- rhombohedral Cd₄ZnSTe₄ [R3m, No. 160], -1% biaxial strain parallel to (11-20): r2SCAN cell volume per atom 31.5 Å3/atom
- orthorhombic La₄NiIn₃ [Pmm2, No. 25]: r2SCAN+rVV10 cell volume per atom 29.8 Å3/atom
- orthorhombic gallium(II) sulfide [Pnnm, No. 58]: PBEsol cell volume per atom 22.0 Å3/atom [experiment: GaS (P63/mmc): volume 21.57 Å³/atom (diffraction)]
- orthorhombic La₂Ag₄Zn₃In [Amm2, No. 38]: PET-OMAD-S (machine-learned potential) (remark: doubtful: it relaxed to a cell whose proportions differ from the given one's by over 8%) cell volume per atom 21.2 Å3/atom
- Al5P2As2Sb [Imm2]: GFN1-xTB (tight binding) cell volume per atom 22.1 Å3/atom
- monoclinic RuW₂N₃ [Cm, No. 8]: PBEsol cell volume per atom 10.5 Å3/atom
- monoclinic Hf₂TiSe₆ [C2/m, No. 12]: rVV10 cell volume per atom 25.4 Å3/atom
- rhombohedral Ta₂CTe₂ [R-3m, No. 166]: rVV10 cell volume per atom 20.7 Å3/atom
- orthorhombic HgBe₃S₂Se₂ [Pmm2, No. 25], -1.6% biaxial strain parallel to (001): LDA cell volume per atom 17.2 Å3/atom
- orthorhombic ordered RbBr₀.₇₅I₀.₂₅ [Cmmm, No. 65]: HSE06 cell volume per atom 44.7 Å3/atom
- B2 potassium hydride, +1.2% biaxial strain parallel to (001): r2SCAN+D4 cell volume per atom 19.2 Å3/atom [experiment: unstrained KH (Fm-3m): volume 23.15 Å³/atom (diffraction)]
- rhombohedral Sn₂BiSbS₅ [R3m, No. 160]: rVV10 cell volume per atom 26.6 Å3/atom
- tetragonal ScHfGa₆ [P4/mmm, No. 123]: HSE06 cell volume per atom 17.1 Å3/atom
- rhombohedral cadmium cyanamide [R-3m, No. 166], ε_[1-100] = +0.75%, uniaxial: PET-OMat-S (machine-learned potential) cell volume per atom 13.8 Å3/atom [experiment: unstrained CdCN2 (R-3m): volume 13.10 Å³/atom (diffraction)]
- β-lithium metaaluminate: optPBE-vdW cell volume per atom 10.4 Å3/atom [experiment: LiAlO2 (P41212): volume 10.52 Å³/atom (diffraction)]
- RbBrF2 [P63/mmc], +2% biaxial strain in the (0001) plane: AM05 cell volume per atom 28.5 Å3/atom